First-principles data

MS2 gives BAl2AsSb2 (No. 156) a formation energy of -0.02 eV per atom.

PBEsol gives TaMoC2 (R-3m) a formation energy of -0.29 eV per atom.

PET-MAD-S 1.6 (machine-learned potential) predicts that Zr4VC5 (R-3m) has a formation energy of -0.91 eV per atom.

PET-OMAD-S (machine-learned potential) predicts that Sc4In3N7 (R3m) has a formation energy of -1.11 eV per atom.

PBEsol predicts that Ca2Cd2AlAs (No. 174) has a formation energy of -0.52 eV per atom.

MACE-MPA-0 (machine-learned potential) gives La3NaAu2O6 (No. 12) a formation energy of -2.50 eV per atom.

PBE+D4 predicts that In2NP (No. 187) (remark: doubtful: it includes the strain energy of another functional's geometry) has a formation energy of 0.68 eV per atom.

vdW-DF gives AlB2-type calcium disilicide a formation energy of -0.29 eV per atom. Experimentally, CaSi2 (6-layer polytype, R-3m) has a formation enthalpy of -113.4 kJ/mol (powder, 298 K, Knudsen effusion mass spectrometry and microbalance).

PBE+U predicts that EuAlF4Cl (No. 59) has a formation energy of -3.68 eV per atom.

PBE gives WReS2Se2 (P3m1) (remark: doubtful: it includes the strain energy of another functional's geometry) a formation energy of -0.43 eV per atom.

LDA predicts that Ga4PAsSb2 (P1) (P1 order with 58% unlike pairs) has a formation energy of -0.22 eV per atom.

MACE-MPA-0 (machine-learned potential) predicts that CsKMgSe2 (No. 115) has a formation energy of -0.83 eV per atom.